PBE+D3(BJ) gives β-Si₃N₄ (remark: doubtful: it includes the strain energy of another functional's geometry) a heat of formation of -1.21 eV/atom. Experiment gives Si3N4 (P63/m) a formation enthalpy of -828 kJ/mol (powder, 298.15 K, fluorine combustion calorimetry).
PBE gives a (112̄0) slab of Cs1 Lu1 S2 [R3̄m] (4.0 Å film) an E_vac − E_VBM of 4.96 eV.
PBEsol predicts that Be2TeSe [P-4m2] has a mean high-frequency relative permittivity of 6.922 and a direction-averaged n(0) of 2.631.
PBEsol predicts that a neutral tellurium vacancy (site 2 of 3) in a sheet of Ge1 Sc2 Se1 Te3 (28-atom cell) (remark: doubtful) has a WF of 5.55 eV.
SevenNet-0 (machine-learned potential) predicts that a (110) slab of Fe1 Ga2 Pt1 [P4/mmm] (6.3 Å film) has a γ_surf of 0.95 J m⁻².
MACE-MPA-0 (machine-learned potential) gives a (001) slab of Mg1 O1 (10.5 Å film) a γ_surf of 0.71 J m⁻². As measured, the (001) surface of Mg1 O1 (Fm-3m) has a surface energy of 1.2 J/m² (rock-salt, (001) face).
HSE06@PBE gives the (110) surface of chalcopyrite ZnSnP2 [I-42d] (4.0 Å film) an EA of 3.99 eV. In experiments on ZnSnP2 (chalcopyrite, I-42d), the electron affinity is 4.25 eV.
PET-OMAD-S (machine-learned potential) gives Ge1 Se1 Sn1 Te1 [R3m] a G_VRH of 24.05 GPa, a Young's modulus E in the Hill approximation of 60.06 GPa, a C11 of 80.19 GPa, a C12 of 23.23 GPa, a C13 of 26.85 GPa and a C33 of 50.84 GPa.
LDA+U predicts that substitutional manganese on the zinc site in ordered Mg₀.₅Zn₀.₅O [P4̄m2] (1 in 8) (remark: doubtful) has a calculated largest eigenvalue gap in the neighborhood of the Fermi level of 1.152 eV. In experiments on Mg0.5Zn0.5O (alloy), the band gap is 4.5 eV (film, metastable solid solution).
GLLB-SC gives a (101̄0) slab of wurtzite ZnS [P6₃mc] (16.2 Å film) a calculated direct gap E_g,dir of 4.113 eV. When bulk ZnS (2H, P63mc) is measured, the band gap is 3.91 eV (2 K, gap at Gamma).
PBEsol gives a (112̄0) slab of ordered Ga₀.₄Al₀.₆As [Cm] (4.0 Å film) an EA of 3.78 eV.
PBE predicts that ordered RuBr₁.₅I₁.₅ [Amm2] (remark: doubtful: it includes the strain energy of another functional's geometry) has a heat of formation of -0.30 eV/atom.
PBEsol predicts that a (001) slab of Al4 O8 Si1 [C2/m] (22.1 Å film) has an EA of 3.98 eV.
SevenNet-0 (machine-learned potential) predicts that a (100) slab of Ni1 Pd1 Si2 [Pmn2₁] (3.4 Å film) has a γ_surf of 0.98 J m⁻².
WC gives a neutral V vacancy in VNiSi [F-43m] (24-atom cell) a DOS near E_F (about ±0.4 eV) of 0.642 states/eV per atom, a spin polarization P close to the Fermi level of 45.27 %, a net μ_spin per cell of 2.477 Bohr magnetons and a largest on-site spin moment of 0.331 Bohr magnetons.
PBEsol+D3(BJ) gives a free-standing 2D crystal of black As (1 layer) an E_vac − E_VBM of 4.14 eV.